K2Si2O5 (Cc): calculated and measured properties

### Formation energy
| source | value | notes |
|---|---|---|
| hybrid DFT (HSE06) | -2.611 eV/atom | calculated |
| PET-OMATPES (a learned potential that was trained on r2SCAN), at its own relaxed structure and not DFT's | -2.736 eV/atom | calculated |
| PET-MAD (a learned potential that was trained on r2SCAN), at its own relaxed structure and not DFT's | -2.745 eV/atom | calculated |
| DFT (r2SCAN) | -2.735 eV/atom | calculated |
| revPBE+D3 | -2.511 eV/atom | calculated |
| revTPSS | -2.552 eV/atom | calculated |
| vdW-DF-cx | -2.597 eV/atom | calculated |
| optB88-vdW | -2.711 eV/atom | calculated |
| HSE06+D3 | -2.692 eV/atom | calculated |
| DFT (PBEsol) | -2.576 eV/atom | calculated |
| PET-OMat (a learned potential that was trained on PBE), at its own relaxed structure and not DFT's | -2.517 eV/atom | calculated |
| PBE0 | -2.618 eV/atom | calculated |
| DFT (LDA) | -2.826 eV/atom | calculated |
| DFT (PBE) | -2.509 eV/atom | calculated |
| experiment | -2508.7 kJ/mol, or -2.889 eV/atom | formation enthalpy, monoclinic, 298 K |

### Volume
| source | value | notes |
|---|---|---|
| MACE-MPA-0 (a learned potential that was trained on PBE), at its own relaxed structure and not DFT's | 16.09 Å³/atom | calculated |
| PBE0 | 15.66 Å³/atom | calculated |
| rVV10 | 15.37 Å³/atom | calculated |
| r2SCAN+D3 | 14.96 Å³/atom | calculated |
| HSEsol | 15.19 Å³/atom | calculated |
| optB88-vdW | 15.23 Å³/atom | calculated |
| PET-MAD (a learned potential that was trained on r2SCAN), at its own relaxed structure and not DFT's | 15.28 Å³/atom | calculated |
| DFT (PBEsol) | 15.4 Å³/atom | calculated |
| hybrid DFT (HSE06) | 15.63 Å³/atom | calculated |
| r2SCAN+D4 | 15.09 Å³/atom | calculated |
| MS2 | 15.34 Å³/atom | calculated |
| vdW-DF3-opt2 | 15.15 Å³/atom | calculated |
| DFT (r2SCAN) | 15.32 Å³/atom | calculated |
| DFT (LDA) | 14.59 Å³/atom | calculated |
| experiment | 15.15 Å³/atom | 150 K, diffraction |